Simulation summary

crystal	symmetry	case	lab value	method	remark	result
ordered InSbS₁.₅Te₁.₅	P2/m, #10	applied [100]–[010] shear of +2.4%	-	r²SCAN+D3(BJ)	-	density of states within about 0.2 eV of the Fermi level 0.217 states/eV per atom; energy relative to the unstrained cell 1.382 meV/atom; shear stress 0.672 GPa
Mo2Cr2C3	C2/m	+1.5% uniaxial strain along [010]	-	OFR2	-	density of states within about 0.2 eV of the Fermi level 0.714 states/eV per atom
Co2TaSi2	I4/mmm	-	-	r²SCAN+rVV10	doubtful: the average over energy may be far from the value at the Fermi level itself, and can even change the other way	density of states within about 0.2 eV of the Fermi level 0.417 states/eV per atom
TiCuPtAl	F4̄3m, #216	-	-	GGA-PBEsol	-	density of states within about 0.2 eV of the Fermi level 0.410 states/eV per atom; mean Fermi velocity 2.621 10⁵ m/s; shear modulus (Hill average) 44.20 GPa; Young's modulus (Hill average) 122.6 GPa; Poisson's ratio (Hill average) 0.386
ordered Sn₁.₅Si₀.₅C₃	R3m, #160	-	-	r²SCAN+rVV10	-	density of states within about 0.2 eV of the Fermi level 0.190 states/eV per atom
NiPd2Sn4	Cm	-3% biaxial strain in the (010) plane	-	DFT-LDA	-	density of states within about 0.2 eV of the Fermi level 0.399 states/eV per atom
CaPd5	F-43m	on the lattice of SrPd5	-	HSE	-	density of states within about 0.2 eV of the Fermi level 0.562 states/eV per atom
Y₈ON	C2, #5	-	-	AM05	-	density of states within about 0.2 eV of the Fermi level 1.332 states/eV per atom
V₃Se₄Te₂	P3m1, #156	-	-	HSE06+D3(BJ)	-	density of states within about 0.2 eV of the Fermi level 0.111 states/eV per atom; spin polarisation near the Fermi level -14.00 %; largest spin moment on one atom 1.413 μB
TaCo₂	Cmmm, #65	-	-	v2-sregTM	-	density of states within about 0.2 eV of the Fermi level 0.541 states/eV per atom
MoTa₂Se₃Te₃	P3m1, #156	cell parameters taken from MoPt₂Se₃Te₃	-	SCAN+rVV10	-	density of states within about 0.2 eV of the Fermi level 0.637 states/eV per atom
UIrAl	P6̄2m, #189	-	ordered moment 0.93 μB (for U, neutron diffraction)	HSE	-	density of states within about 0.2 eV of the Fermi level 0.459 states/eV per atom; spin polarisation near the Fermi level 5.75 %; largest spin moment on one atom 1.930 μB
TiMnSb	P4/nmm, #129	-	-	WC	-	density of states within about 0.2 eV of the Fermi level 0.538 states/eV per atom
TaNi3	P63/mmc	-	-	HSE	-	density of states within about 0.2 eV of the Fermi level 0.354 states/eV per atom
Sc3VRu4	R-3m	-	-	TM	-	density of states within about 0.2 eV of the Fermi level 0.576 states/eV per atom
ZrNb₂SiC₄	P3m1, #156	-	-	GGA-PBEsol	-	density of states within about 0.2 eV of the Fermi level 0.213 states/eV per atom
Cd₂WNbN₄	P6̄m2, #187	-	-	revTPSS	-	density of states within about 0.2 eV of the Fermi level 0.352 states/eV per atom
WRh₂Co	Cmcm, #63	-	-	AM05	-	density of states within about 0.2 eV of the Fermi level 0.873 states/eV per atom
Sc₅Ag₄Cd	P4/mmm, #123	-	-	DFT-LDA	doubtful: the average over energy may be far from the value at the Fermi level itself, and can even change the other way	density of states within about 0.2 eV of the Fermi level 0.931 states/eV per atom
ordered In₀.₇₅Ga₀.₂₅As	I4/mmm, #139	pressurized to 0.5 GPa	-	r²SCAN	-	density of states within about 0.2 eV of the Fermi level 0.532 states/eV per atom
Cu₂CdGeSe₂Te₂	Fmm2, #42	-2.4% strain along the [100] axis, no transverse cell relaxation	-	GGA-PBEsol	-	density of states within about 0.2 eV of the Fermi level 0.050 states/eV per atom; energy relative to the unstrained cell 4.588 meV/atom; uniaxial stress, positive in tension -2.380 GPa
NiCuAl₂	P4/mmm, #123	biaxial ε_∥ = -1%, (001) plane	-	LAK	-	density of states within about 0.2 eV of the Fermi level 0.219 states/eV per atom; mean Fermi velocity 9.065 10⁵ m/s
Cd₂ZnS₂Se	I4mm, #107	-	-	DFT-LDA	-	density of states within about 0.2 eV of the Fermi level 0.189 states/eV per atom
MnFe₃	Pmma, #51	-	-	r²SCAN	-	density of states within about 0.2 eV of the Fermi level 0.732 states/eV per atom; spin polarisation near the Fermi level -61.24 %; largest spin moment on one atom 3.606 μB
WIrCoCu	F4̄3m, #216	-	-	HSE	-	density of states within about 0.2 eV of the Fermi level 0.431 states/eV per atom; spin polarisation near the Fermi level 70.07 %; largest spin moment on one atom 1.704 μB
TiTaRe₃	Fmm2, #42	-	-	DFT-LDA	-	density of states within about 0.2 eV of the Fermi level 0.644 states/eV per atom
Au₃TaTe₄	P4̄2m, #111	biaxial ε_∥ = -1%, (001) plane	-	GGA-PBEsol	-	density of states within about 0.2 eV of the Fermi level 0.121 states/eV per atom; energy relative to the unstrained cell 1.015 meV/atom; mean in-plane stress, positive in tension -0.605 GPa
Gd₂C	R3̄m, #166	-	-	PBEsol+U	-	density of states within about 0.2 eV of the Fermi level 0.605 states/eV per atom; mean Fermi velocity 3.042 10⁵ m/s; spin polarisation near the Fermi level -0.38 %; largest spin moment on one atom 7.063 μB
CrPt₄Ni₃	I4/mmm, #139	-3.6% strain along the [001] axis, no transverse cell relaxation	-	r²SCAN	-	density of states within about 0.2 eV of the Fermi level 0.998 states/eV per atom; spin polarisation near the Fermi level -32.69 %; largest spin moment on one atom 2.768 μB
W₄CuAgGa₂	Pm, #6	biaxial ε_∥ = -1.5%, (001) plane	-	HSEsol	-	density of states within about 0.2 eV of the Fermi level 0.351 states/eV per atom; energy relative to the unstrained cell 8.144 meV/atom; mean in-plane stress, positive in tension -5.861 GPa
Sn₂GeTe₆	R3̄, #148	-	-	vdW-DF-C09	doubtful	density of states within about 0.2 eV of the Fermi level 0.533 states/eV per atom
Pt₆GaSn	Fm3̄m, #225	pressurized to 9 GPa	-	GGA-PBEsol	-	density of states within about 0.2 eV of the Fermi level 0.468 states/eV per atom